Computed values

DFT (PBEsol) run on FeCo2B in Pnma finished: length of lattice vector a = 5.198 Å, unit-cell parameter b = 6.485 Å, lattice parameter c = 4.348 Å, density = 8.363 g/cm^3, mean nearest-neighbour (NN) spacing = 2.035 Å, minimum distance from Co to its nearest neighbors = 2.017 Å
hybrid DFT (HSE06) run on BeHgZn₃Se₅ in No. 5, Imm2 ordering, 40% unlike pairs finished: length of lattice vector a = 5.634 Å, unit-cell parameter b = 28.93 Å, lattice parameter c = 3.983 Å, density = 5.793 g/cm^3, mean nearest-neighbour (NN) spacing = 2.429 Å
DFT (PBEsol) run on L12 CrPd₃ in No. 221 finished: length of lattice vector a = 3.845 Å, density = 10.85 g/cm^3, mean nearest-neighbour (NN) spacing = 2.719 Å
DFT (r2SCAN) run on Y₆C₂N in No. 12 finished: length of lattice vector a = 15.87 Å, unit-cell parameter b = 3.587 Å, lattice parameter c = 7.310 Å, density = 4.721 g/cm^3, mean nearest-neighbour (NN) spacing = 2.451 Å, conventional-cell β = 105.0 deg
DFT (r2SCAN) run on InAgO in No. 67, at 2.5 gigapascals finished: length of lattice vector a = 6.895 Å, unit-cell parameter b = 8.711 Å, lattice parameter c = 3.472 Å, density = 7.603 g/cm^3, mean nearest-neighbour (NN) spacing = 2.175 Å, average distance from the Ag site to its 2 nearest neighbors = 2.151 Å
hybrid DFT (HSE06) run on MgZn₄STe₄ in No. 119 finished: length of lattice vector a = 4.284 Å, lattice parameter c = 30.33 Å, density = 4.941 g/cm^3, mean nearest-neighbour (NN) spacing = 2.598 Å, minimum distance from Zn to its nearest neighbors = 2.450 Å, longest Zn bond length in the first coordination shell = 2.649 Å
DFT (r2SCAN) run on Ba₂SrY₃Ag₃Sn₃ in No. 44, (100) in-plane biaxial strain of -1% finished: length of lattice vector a = 5.553 Å, unit-cell parameter b = 16.40 Å, lattice parameter c = 7.701 Å, density = 6.197 g/cm^3, mean nearest-neighbour (NN) spacing = 3.281 Å, minimum distance from Sr to its nearest neighbors = 3.231 Å
DFT (r2SCAN) run on TiZn₂Al₅ in No. 12, (010) in-plane biaxial strain of +2% finished: length of lattice vector a = 17.27 Å, unit-cell parameter b = 3.821 Å, lattice parameter c = 3.973 Å, density = 3.996 g/cm^3, mean nearest-neighbour (NN) spacing = 2.669 Å, minimum distance from Al to its nearest neighbors = 2.593 Å
hybrid DFT (HSE06) run on A-type Y2O3 in P-3m1 finished: length of lattice vector a = 3.644 Å, lattice parameter c = 5.840 Å, density = 5.583 g/cm^3, mean nearest-neighbour (NN) spacing = 2.263 Å, minimum distance from Y to its nearest neighbors = 2.189 Å, longest Y bond length in the first coordination shell = 2.560 Å [expt.: Y2O3 (bixbyite, Ia-3): density 5.04 g/cm³]
DFT (r2SCAN) run on CsIO3 in R3m, -1.6% biaxial strain in the (0001) plane finished: length of lattice vector a = 6.515 Å, lattice parameter c = 8.178 Å, density = 5.101 g/cm^3, out-of-plane strain normal to (0001) = 1.106 % [expt.: unstrained CsIO3 (R3m): a = 6.605, c = 8.087 Å (296 K, diffraction); unstrained CsIO3 (cubic, Pm-3m): density 4.85 g/cm³]
DFT (r2SCAN) run on TaSn₂ in No. 180 finished: length of lattice vector a = 5.366 Å, lattice parameter c = 7.415 Å, density = 11.27 g/cm^3, mean nearest-neighbour (NN) spacing = 2.915 Å
hybrid DFT (HSE06) run on CdHgZn₂S₄ in No. 5 finished: length of lattice vector a = 8.040 Å, unit-cell parameter b = 11.21 Å, lattice parameter c = 5.686 Å, density = 5.243 g/cm^3, mean nearest-neighbour (NN) spacing = 2.404 Å